Computed values

Cr$_{3}$AlO$_{4}$Cl$_{4}$ [Amm2, No. 38], 2D sheet, 1 layer by r2SCAN meta-GGA (remark: doubtful) → EA 4.7 eV
CdInAlO$_{4}$(11$\bar{2}$0) surface [R3m, No. 160], 8.3 Å film by DFT (PBEsol) → EA 4.7 eV
ordered SnS$_{0.25}$Se$_{1.75}$ [Pm, No. 6], 2D sheet, 2 layers by r2SCAN+D3(BJ)-ATM (remark: doubtful) → EA 5.3 eV
Be$_{2}$PI [R3m, No. 160], 2D sheet, 3 layers by HSE06 hybrid DFT (remark: doubtful) → EA 5.5 eV
antifluorite Na2S [Fm-3m], (111) surface, 3.8 Å film by LAK → EA 1.5 eV
In5Sb4Bi [Imm2], (100) surface, 9.3 Å film by DFT (PBEsol) → EA 3.9 eV
magnesium oxide(100) surface [P4$_{2}$/mnm, No. 136], 13.9 Å film by AM05 → EA 2.3 eV [expt.: MgO (Fm-3m): electron affinity 1.2 eV]
zirconium germanate(100) surface [C2/m, No. 12], 11.2 Å film by DFT (PBEsol) → EA 3.4 eV
SnBiSbTe$_{4}$ [R3m, No. 160], 2D sheet, 2 layers by rVV10 (remark: doubtful) → EA 4.6 eV
ScGaAlN$_{3}$(010) surface [Imm2, No. 44], 6.6 Å film by DFT-LDA → EA 3.0 eV
bismuth antimonide, film, in (11$\bar{2}$0) orientation,, about 9 Å thick by DFT (PBEsol) → EA 4.1 eV
MnSiSb$_{2}$(11$\bar{2}$0) surface [P3m1, No. 156], 5.9 Å film by vdW-DF2 → EA 4.4 eV
α-lead(II) oxide, 2D sheet, 1 layer by DFT-LDA → EA 2.3 eV
ordered Sn$_{0.5}$Ge$_{0.5}$(10$\bar{1}$0) surface [P$\bar{3}$m1, No. 164], 3.7 Å film, hydrogen-capped by DFT (PBE) → EA 4.3 eV
WSSe, neutral vacancy on the W sublattice in a sheet, 36-atom cell by DFT (PBE) (remark: doubtful) → EA 5.4 eV
monoclinic InSe [C2/m], sheet, 4 layers by HSE06@PBE → EA 4.0 eV [expt.: InSe (layered, R3m): electron affinity 4.45 eV (few layers)]
ordered GaTe$_{0.5}$Se$_{0.5}$ [R3m, No. 160], 2D sheet, 1 layer by PBE+D3 (remark: doubtful) → EA 4.2 eV
rock-salt calcium sulfide(001) surface, 11.3 Å film by PW91 → EA 2.4 eV
ZrO2 [P42/nmc], (101) surface, 11.8 Å film by DFT-LDA → EA 3.6 eV [expt.: ZrO2 (phase not stated): electron affinity 2.5 eV]
cuprite copper(I) oxide(111) surface, 9.8 Å film by DFT (PBE) → EA 4.3 eV [expt.: Cu2O (cuprite, Pn-3m): electron affinity 3.3 eV (approximate)]
BiSbTe$_{2}$Se [R3m, No. 160], 2D sheet, 1 layer by DFT-LDA (remark: doubtful) → EA 4.9 eV
ordered Hf$_{0.5}$Ti$_{0.5}$O$_{2}$(100) surface [I$\bar{4}$m2, No. 119], 5.8 Å film by DFT-LDA → EA 4.3 eV
hexagonal-diamond Ge [P63/mmc], (0001) surface, 9.9 Å film, hydrogen-capped by r2SCAN meta-GGA → EA 3.9 eV
TiSnS$_{4}$(110) surface [Imma, No. 74], 5.0 Å film by r2SCAN meta-GGA → EA 5.2 eV